the zinc manganese tungsten oxide ZnMn2WO6 (space group R3) was studied in r2SCAN+U+rVV10, where its mean atomic volume equals 11.2 Å³ per atom.

the niobium ruthenium tungsten telluride NbRuWTe6 (space group P-62c) was studied in r2SCAN+rVV10, where its mean atomic volume equals 28.6 Å³ per atom.

Measurements on Cu3(AsO4)2 (P21/c) find a volume of 11.85 Å³/atom (diffraction). α-Cu3(AsO4)2 (space group P2_1/c) was studied in r2SCAN+U, where its mean atomic volume equals 11.4 Å³ per atom.

Within r2SCAN+rVV10, ZnAlPO (space group P2) is found to have a mean atomic volume of 15.0 Å³ per atom.